Simulation summary

Formula & Symmetry & System & Method & Remark & Total (electronic + ionic) dielectric constant & measured \\
\hline
Be3 S2 Se2 Zn1 & R3m, rhombohedral & biaxially strained by -1.5% in the (0001) plane & PBEsol & - & 8.2 & - \\
C1 Li1 Lu1 O6 Si1 & R3, rhombohedral & - & r2SCAN & - & 9.7 & - \\
Al8PAs5Sb2 & R3m & - & PBEsol & doubtful & 12.1 & - \\
Mg1 Te1 & P42/mnm, tetragonal & at 0.5 GPa & r2SCAN & - & 7.0 & Mg1 Te1 (β, wurtzite, P63mc) at ambient pressure: static permittivity = 6.1 \\
Mg1 S1 Se4 Zn4 & R3m, rhombohedral & at 4.5 GPa & PBEsol & - & 8.9 & - \\
C1 Cd1 N2 & R-3m, rhombohedral & biaxially strained by -0.5% in the (0001) plane & r2SCAN & - & 10.9 & - \\
Ac1 K1 Te2 & R-3m, rhombohedral & - & PBEsol & - & 12.3 & - \\
K3H3BrCl2I3 & P1 & - & PBEsol & - & 5.7 & - \\
Ba4Hf3O10 & I4/mmm & at 4 GPa & r2SCAN & - & 28.2 & - \\
Br4 Cl2 Rb2 Zr1 & C2/m, monoclinic & -2% strain applied along the [010] axis & PBEsol & - & 10.3 & - \\
Cd1 Cu2 S4 Ti1 & I-42m, tetragonal & -1% strain applied along the [100] axis & PBEsol & doubtful & 14.7 & - \\
Ga4P3As & P3m1 & +0.5% biaxial strain in the (11-20) plane & r2SCAN & - & 11.6 & - \\
Al4 In1 Sb5 & Cm, monoclinic & in the GaAl4Sb5 lattice & PBEsol & doubtful & 13.7 & - \\
AlNbO4 & F-43m & - & LDA & - & 3.8 & AlNbO4 (C2/m): static permittivity = 12 (ceramic, microwave frequency) \\
rock-salt MgO & - & - & r2SCAN+D3(BJ) & - & 9.3 & static permittivity = 9.83 (300 K, capacitance at 1 kHz) \\
CsK2Cl3 & P-3m1 & - & PBEsol & - & 5.6 & - \\
Mg3 S3 Se1 Zn1 & Pmm2, orthorhombic & - & PBEsol & - & 7.5 & - \\
4H-ZnS & P63mc, hexagonal & +2% strain along the [11-20] axis, no transverse cell relaxation & PBEsol & - & 9.2 & unstrained ZnS (F-43m): static permittivity = 8 (polycrystal, hot-pressed, at 8.5-12 GHz) \\
Al2 Ca1 Ge1 O8 Si1 & P3, trigonal & - & PBEsol & - & 7.2 & - \\
Cs2 I4 S1 & I4/mmm, tetragonal & - & r2SCAN+D4 & - & 7.7 & - \\
Be4Si3CN8 & C2 & -1.2% uniaxial strain along [001] & PBEsol & - & 8.8 & - \\
Bi1 K2 S4 Y1 & P2/m, monoclinic & - & PBEsol & - & 18.4 & - \\
Ag2 O2 Sr1 & C2/c, monoclinic & - & PBEsol & - & 16.2 & - \\
thortveitite (Sc2Si2O7) & C2/m, monoclinic & biaxially strained by -3% in the (100) plane & PBEsol & - & 10.3 & - \\